Calculated properties

- BaSrHf2O6 (space group Amm2): HSE06@PBE calculated direct band gap 5.730 eV
- ordered InGa₀.₅Al₀.₅O₃ (space group P6̄m2), at a pressure of 9 GPa: HSE06@PBE calculated direct band gap 3.879 eV
- CsYCdN₂ (space group P4̄m2): AM05 calculated direct band gap 1.374 eV
- Mg₂CdGe₃O₆ (space group Cm), at a pressure of 3 GPa: HSE06@PBE calculated direct band gap 2.712 eV
- ordered Ga₀.₂Al₀.₈P (space group I4̄m2): HSE calculated direct band gap 2.427 eV
- Ca₂NF (space group P3̄m1): GW (G₀W₀@PBEsol) calculated direct band gap 2.496 eV
- ordered CsBaCl₂.₅Br₀.₅ (space group Cmmm): r²SCAN calculated direct band gap 5.189 eV
- In₂GaP₃ (space group Imm2), [010]–[100] shear strain: +1.12%: GGA-PBEsol calculated direct band gap 0.793 eV
- GaPO4 (space group I-4): r2SCAN0 calculated direct band gap 8.170 eV; vs observed: GaPO4 (P3121): band gap = 7.1 eV
- ordered Zn₂Sn₀.₅Si₀.₅O₄ (space group I4̄): LDA calculated direct band gap 1.948 eV
- ordered NaCl₀.₅Br₀.₅ (space group R3̄m): HSE06@PBE calculated direct band gap 5.689 eV
- ordered GaTe₀.₅Se₀.₅ (space group P3̄m1): HSE calculated direct band gap 1.147 eV; vs observed: GaTe0.5Se0.5 (alloy, monoclinic, C2/m): band gap = 1.8 eV (nanostructure, photoluminescence)
- ordered Sr₀.₇₅Ca₀.₂₅Se (space group Cmmm), (001)-plane biaxial strain: -2.4%: GW (G₀W₀@PBEsol) calculated direct band gap 3.380 eV
- LiGaBr₄ (space group Cmmm): LDA (VWN) calculated direct band gap 0.902 eV
- ScCuSTe (space group Pmm2): r2SCANh calculated direct band gap 0.482 eV
- Hg₆S₅Se (space group P3m1), lattice parameters set to Cd₆S₅Se values: HSE calculated direct band gap 0.165 eV